* copper indium sulfide (CuInS2) in Pna2_1, #33: HSE06 V/N 21.6 Å³ per atom [observed: CuInS2 (I-42d): volume = 21.04 Å³/atom (diffraction)]
* MgCd4S5 in I-4: r2SCAN+rVV10 V/N 24.4 Å³ per atom
* Re4Ti3Si in Im-3m, #229: r²SCAN V/N 14.4 Å³ per atom
* PbSbTeSeI in R-3m, #166: r2SCAN+rVV10 V/N 33.5 Å³ per atom
* MgZnAl2GeTe3 in Pmc21: HSE06 V/N 28.9 Å³ per atom
* AgRbGeF6 in P6_3mc, #186: HSE06 V/N 20.2 Å³ per atom
* parkerite (Bi2Ni3S2): r2SCAN+rVV10 V/N 18.0 Å³ per atom [observed: volume = 18.28 Å³/atom (diffraction)]
* CsGaSe2-mC64 in C2/c: r²SCAN V/N 32.4 Å³ per atom